First-principles data

Formula & Symmetry & Case & observed & Functional & Remark & Result \\
\hline
zinc-blende aluminum arsenide & - & neutral lithium at an interstitial site (Li$_{i}$), 32-atom cell & undoped AlAs (F-43m): band gap = 2.16 eV (298 K) & PBE+D3(BJ) & - & calculated widest band gap in the vicinity of the Fermi level 1.471 eV; calculated gap between the highest occupied and lowest unoccupied levels 0.000 eV \\
B$_2$AlN$_3$ & P3m1 & silicon atom occupying a boron lattice site (SiB) (site 2 of 4), 25% Si & - & r2SCANh & - & calculated widest band gap in the vicinity of the Fermi level 2.592 eV; calculated gap between the highest occupied and lowest unoccupied levels 0.388 eV; net spin magnetisation per cell 1 μ_B; maximum site-projected spin moment 0.141 μ_B \\
niobium tetrachloride (NbCl$_4$) & C2/m & tellurium atom occupying a chlorine lattice site (TeCl) (site 1 of 3), 1 in 24 & - & HSE06@PBE & doubtful & calculated widest band gap in the vicinity of the Fermi level 1.039 eV \\
CdHg$_2$Te$_3$ & C2 & - & - & DFT-PBE & - & calculated widest band gap in the vicinity of the Fermi level 0.796 eV; calculated gap between the highest occupied and lowest unoccupied levels 0.796 eV \\
corundum-type indium oxide & R$\bar{3}$c & tin atom occupying an indium lattice site (SnIn), 1 in 12 & undoped In2O3 (corundum (α), R-3c): optical gap = 3.7 eV & DFT-PBEsol & doubtful: the k-mesh, or the interpolation on it, may be too coarse & calculated widest band gap in the vicinity of the Fermi level 0.799 eV \\
GeSi$_2$N$_4$ & Cc & neutral hydrogen at an interstitial site (H$_{i}$), 28-atom cell & - & DFT (LDA) & - & calculated widest band gap in the vicinity of the Fermi level 3.110 eV; calculated gap between the highest occupied and lowest unoccupied levels 0.000 eV \\
ordered KTa$_{0.5}$Nb$_{0.5}$O$_3$ & P4/mmm & tungsten atom occupying a niobium lattice site (WNb), 1 in 4 & undoped KTa0.5Nb0.5O3 (alloy): band gap = 3.6 eV & r2SCAN+D3(BJ)-ATM & - & calculated widest band gap in the vicinity of the Fermi level 1.808 eV; calculated gap between the highest occupied and lowest unoccupied levels 0.000 eV \\
ordered Cd$_{0.5}$Hg$_{0.5}$Se$_{0.5}$Te$_{0.5}$ & P3m1 & - & - & hybrid DFT (HSE06) & - & calculated widest band gap in the vicinity of the Fermi level 0.255 eV; calculated gap between the highest occupied and lowest unoccupied levels 0.255 eV \\
ordered AlSe$_{0.5}$S$_{0.5}$ & P$\bar{6}$m2 & - & - & hybrid DFT (HSE06) & - & calculated widest band gap in the vicinity of the Fermi level 2.010 eV; calculated gap between the highest occupied and lowest unoccupied levels 2.010 eV \\
BaNa$_2$S$_2$ & P$\bar{3}$m1 & selenium atom occupying a sulfur lattice site (SeS), 1 in 12 & - & DFT-PBEsol & - & calculated widest band gap in the vicinity of the Fermi level 2.880 eV; calculated gap between the highest occupied and lowest unoccupied levels 2.880 eV \\
MnAlO$_3$ & P$\bar{1}$ & - & - & DFT (r2SCAN) & - & calculated widest band gap in the vicinity of the Fermi level 1.604 eV; calculated gap between the highest occupied and lowest unoccupied levels 1.604 eV \\
CdBe$_4$SSe$_4$ & Imm2 & neutral selenium vacancy (VSe) (3-fold site), 30-atom cell & - & DFT-PBE & - & calculated widest band gap in the vicinity of the Fermi level 2.295 eV; calculated gap between the highest occupied and lowest unoccupied levels 2.295 eV \\
LaCuOSe & P4/nmm & Sr substituting for La, 25% Sr & undoped LaCuOSe (ZrCuSiAs type, P4/nmm): band gap = 2.8 eV & DFT-PBEsol & - & calculated widest band gap in the vicinity of the Fermi level 1.661 eV; calculated gap between the highest occupied and lowest unoccupied levels 0.000 eV \\
zirconia (ZrO$_2$) & C2/m & yttrium atom occupying a zirconium lattice site (YZr) (site 2 of 2), 12.5% Y & undoped ZrO2 (phase not stated): band gap = 5.83 eV & DFT-PBE & - & calculated widest band gap in the vicinity of the Fermi level 4.069 eV; calculated gap between the highest occupied and lowest unoccupied levels 0.293 eV \\
MgCdZnO$_3$ & P3m1 & - & - & r2SCAN+D4 & - & calculated widest band gap in the vicinity of the Fermi level 1.765 eV; calculated gap between the highest occupied and lowest unoccupied levels 1.765 eV \\
ordered Cs$_{0.5}$Rb$_{0.5}$I & P4/mmm & - & - & HSE06@PBE & - & calculated widest band gap in the vicinity of the Fermi level 4.478 eV; calculated gap between the highest occupied and lowest unoccupied levels 4.478 eV \\
antiperovskite Y$_3$TlC & - & indium atom occupying a thallium lattice site (InTl), 1 in 8 & - & PBEsol0 & - & calculated widest band gap in the vicinity of the Fermi level 1.007 eV; calculated gap between the highest occupied and lowest unoccupied levels 1.007 eV \\
ordered Mg$_{0.4}$Hg$_{0.2}$Zn$_{0.4}$Te & Cm & - & - & DFT-PBEsol & - & calculated widest band gap in the vicinity of the Fermi level 0.468 eV; calculated gap between the highest occupied and lowest unoccupied levels 0.468 eV \\
AgTlTe & Pnma & cadmium atom occupying a thallium lattice site (CdTl), 12.5% Cd & - & mBJ & - & calculated widest band gap in the vicinity of the Fermi level 0.455 eV; calculated gap between the highest occupied and lowest unoccupied levels 0.000 eV \\
ordered W$_{0.5}$Mo$_{0.5}$S$_2$ & P$\bar{3}$m1 & - & W0.5Mo0.5S2 (alloy, P63/mmc): band gap = 1.4 eV (photoluminescence at ambient conditions) & DFT (LDA) & - & calculated widest band gap in the vicinity of the Fermi level 0.731 eV; calculated gap between the highest occupied and lowest unoccupied levels 0.731 eV \\
ordered W$_{0.75}$Mo$_{0.25}$Se$_{1.5}$Te$_{0.5}$ & Pmm2 & phosphorus atom occupying a selenium lattice site (PSe) (site 3 of 3), 1 in 12 & - & B3LYP & doubtful & calculated widest band gap in the vicinity of the Fermi level 0.806 eV; net spin magnetisation per cell 0.000 μ_B; maximum site-projected spin moment 0.000 μ_B \\
TiSnS$_3$Se & P3m1 & zirconium atom occupying a titanium lattice site (ZrTi) (next to 3 S and 3 Se), 1 in 6 & - & PBEsol0 & - & calculated widest band gap in the vicinity of the Fermi level 1.242 eV; calculated gap between the highest occupied and lowest unoccupied levels 1.242 eV \\
rhombohedral CrCl3 & R-3 & Co substituting for Cr, 1 in 8 & undoped CrCl3 (R-3): optical gap = 1.76 eV (single crystal, low-temperature absorbance) & hybrid DFT (HSE06) & - & calculated widest band gap in the vicinity of the Fermi level 3.481 eV; calculated gap between the highest occupied and lowest unoccupied levels 3.481 eV; net spin magnetisation per cell 3 μ_B; maximum site-projected spin moment 3.002 μ_B \\
ordered W$_{0.5}$Mo$_{0.5}$SSe & P$\bar{6}$m2 & - & W0.5Mo0.5SSe (alloy, P63/mmc): optical gap = 1.74 eV (nanostructure, UV-Vis absorbance) & optB88-vdW & - & calculated widest band gap in the vicinity of the Fermi level 0.789 eV; calculated gap between the highest occupied and lowest unoccupied levels 0.789 eV \\